Task: estimate the DFT (PBEsol) result for tetragonal VFe [I4/mcm].
Answer: volume 12 Å³ per atom
Experimentally, VFe (Pm-3m) has a volume of 12.32 Å³/atom (diffraction).

Q: What does r2SCAN+rVV10 give for orthorhombic Bi₂MnHfS₆ [Pmn2₁]?
A: The formation energy is -1.0 eV per atom.

Q: What does r2SCAN meta-GGA give for Au2GeMoO6 [P4/nmm]?
A: The net magnetic moment is 0.0 μB per atom.

Q: What does r2SCAN+rVV10 give for Bi2GeS5 [P21/c]?
A: The density is 5.48 g/cm³, the energy above competing phases is 13 meV/atom and the cohesive energy is 3.49 eV/atom.

Q: What does r2SCAN+U give for Cu4Co2O5 [Pc]?
A: The volume is 14 Å³ per atom.

Q: What does r2SCAN meta-GGA give for hexagonal ScNi₅(101̄0) surface [P6/mmm]?
A: The surface energy is 2.2 J/m².

Q: What does r2SCAN+rVV10 give for triclinic TeSeO [P1̄]?
A: The density is 5.33 g/cm³, the energy above competing phases is 41 meV/atom and the cohesive energy is 3.21 eV/atom.

Task: estimate the r2SCAN meta-GGA result for HfZr2N4 [C2/m].
Answer: volume 13 Å³ per atom

Q: What does r2SCAN meta-GGA give for hexagonal HfZrCo₄Si₂ [P6̄m2]?
A: The volume is 14 Å³ per atom.

Q: What does r2SCAN meta-GGA give for Mg2Ga2O3 [P63/mmc]?
A: The net magnetic moment is 0.0 μB per atom.

Q: What does HSE06 hybrid DFT give for cubic K₃SmSb₂ [Ia3̄] (remark: 4f levels left out)?
A: The computed band gap is 2.0 eV.

Task: estimate the r2SCAN meta-GGA result for tetragonal FeGa(211) surface [P4/mmm].
Answer: surface energy 1.5 J/m²